Calculated properties

FePO4 (I41/a), at 6 GPa; PBEsol; volume: 8.9 Å^3/atom; vs experiment: FePO4 (P3121) at ambient pressure: volume 13.62 Å³/atom (173 K, diffraction)
Ge6Si5C3 (Cm, #8); PBEsol; volume: 16.6 Å^3/atom
ScBiS3 (P-1), P-1 order with 75% unlike pairs; PET-OMat-S (machine-learned potential); volume: 25.4 Å^3/atom
Ca3SrNb2O9 (P-3m1); CHGNet 0.3.0 (machine-learned potential); volume: 15.6 Å^3/atom
TaMoN2 (Pmma, #51); HSEsol+SOC; volume: 10.0 Å^3/atom
In4N2AsSb (P-4m2), +1% uniaxial strain along [100]; r2SCAN; volume: 22.7 Å^3/atom
Eu4Sb2O (I4/mmm, #139); PBEsol; volume: 26.7 Å^3/atom
Y4AuCd (P4/mmm, #123); MACE-MPA-0 (machine-learned potential); volume: 28.0 Å^3/atom
FeO2Br (C2/m, #12); PBEsol; volume: 12.8 Å^3/atom
Cl (C2/m, #12); PET-MAD-S 1.6+D3(BJ) (machine-learned potential); volume: 27.7 Å^3/atom; vs experiment: Cl (Cmce): volume 29.05 Å³/atom (diffraction)
C4F12O5Sb2 (C2/c, #15), at 2 GPa; rVV10; volume: 12.6 Å^3/atom; vs experiment: C4F12O5Sb2 (C2/c) at ambient pressure: volume 14.76 Å³/atom (diffraction)
Ag4TeSe2 (P1, #1); PBEsol; volume: 22.2 Å^3/atom